With r2SCAN meta-GGA, we obtain for WNiPt3 (Cm) an average volume per atom of 14.4 Å³ per atom. Experimentally, unstrained PdSe2 (Pbca) has a volume of 21.20 Å³/atom (diffraction). With DFT-LDA, we obtain for PdSe2 (P21/c) (+1% biaxial strain in the (001) plane) an average volume per atom of 19.8 Å³ per atom.